Computed values

Q: What does r2SCAN meta-GGA give for AlGaCo in Pmmm, #47?
A: The theoretical electronic band gap is 0.00 eV.

Task: estimate the r2SCAN meta-GGA result for the (110) surface of Co2FeO4 in Imma.
Answer: ionization energy 4.60 eV

Task: estimate the r²SCAN+U result for La15Cu16ScO48 in R3.
Answer: mass per unit volume 7.07 g/cm3 and formation energy with respect to competing phases 35 meV/atom

Task: estimate the HSE06 hybrid DFT result for Cu2HgSnSe2S2 in C2.
Answer: net magnetization 0.00 μB per atom

Task: estimate the HSE06 hybrid DFT result for SnAl₂MgN₄ in Pmn2₁, #31.
Answer: theoretical minimum vertical gap between the valence and conduction bands 3.61 eV and theoretical Eg (with SOC) 3.60 eV

Q: What does r2SCAN meta-GGA give for TiMgN₂ in R3̄m, #166?
A: The mass per unit volume is 4.26 g/cm3, the formation energy with respect to competing phases is -119 meV/atom and the cohesive energy is 5.56 eV per atom.

Task: estimate the r2SCAN meta-GGA result for the (01-15) surface of Nb6Zn7 in R-3m.
Answer: surface energy per unit area 2.27 J/m^2

Q: What does r2SCAN meta-GGA give for the (101̄1) Ga₂Co₃ surface in R3̄m, #166?
A: The surface energy per unit area is 1.57 J/m^2.

Task: estimate the r2SCAN meta-GGA result for the (001) GaMg₃Ba surface in I4mm, #107 (slab: large).
Answer: r2SCAN-calculated oxygen adsorption energy ΔE_O -2.30 eV

Q: What does r²SCAN+rVV10 give for Au₂BaSiSe₄ in C222₁, #20?
A: The V/N is 26.6 A^3/atom.

Task: estimate the r2SCAN meta-GGA result for B2 AlCo in Pm3̄m, #221.
Answer: vF (rms) 6.75 10⁵ m/s, plasma frequency along the a axis 4.28 eV, plasma frequency along the b axis 4.28 eV and c-axis plasma frequency 4.28 eV

Q: What does r2SCAN meta-GGA give for the (331) surface of TiTaTc2 in Fm-3m?
A: The WF is 4.19 eV.

Q: What does r2SCAN meta-GGA give for CuPt-ordered GaAs₀.₅P₀.₅?
A: The formation energy from the elements is -0.48 eV per atom.

Task: estimate the r2SCAN meta-GGA result for the (101̄) RhNd₆Te₅ surface in C2/m, #12 (remark: on (10−1), with the saddle 0.66 eV below the gas).
Answer: H₂O dissociation barrier starting from the gas-phase molecule at the r2SCAN level 0.00 eV

Q: What does the study of adsorption in HSE06 (starting from r²SCAN's structures) give for the (0001) GaTa₂C MAX phase surface in P6₃/mmc, #194 (remark: on one of two sides that nearly tie)?
A: The H₂O adsorption energy (HSE06) is -0.66 eV.

Q: What does QSGW give for Bi2Se3 in C2/m?
A: The theoretical electronic band gap is 1.11 eV.
In experiments on Bi2Se3 (tetradymite, R-3m), the band gap is 0.27 eV (298 K).

Q: What does r2SCAN meta-GGA give for La2MoO6 in I41/acd?
A: The formation energy from the elements is -3.18 eV per atom.

Task: estimate the QSGW with the vertex result for SnGe7Te8 in R3m.
Answer: Eg (QSGW with vertex corrections) 0.58 eV

Task: estimate the r2SCAN meta-GGA result for the (101) ordered Ge₀.₂₅Si₀.₇₅ surface in P4̄m2, #115 (remark: may be polar).
Answer: surface energy per unit area 1.49 J/m^2

Task: estimate the derived from HSE06, and from the study of doping limits (r²SCAN+rVV10, against HSE06's band edges) result for ordered ZnSe₀.₇₅S₀.₂₅ in I4̄2m, #121.
Answer: width of the Fermi-level window between the doping limits 3.12 eV

Task: estimate the r2SCAN meta-GGA result for GaPbO₂ in R3̄m, #166.
Answer: rigidity modulus 44 GPa and Young's modulus E 120 GPa

Q: What does r2SCAN meta-GGA give for Ga₂Y₄O in I4/mmm, #139?
A: The B0 is 78 GPa.

Task: estimate the r2SCAN meta-GGA result for rutile MgF₂.
Answer: V/N 10.8 A^3/atom
Experiment gives it a volume of 10.87 Å³/atom (diffraction).

Q: What does r2SCAN meta-GGA give for Zn₂SrO₃ in Pmn2₁, #31?
A: The mass per unit volume is 5.35 g/cm3, the formation energy with respect to competing phases is 77 meV/atom and the cohesive energy is 4.23 eV per atom.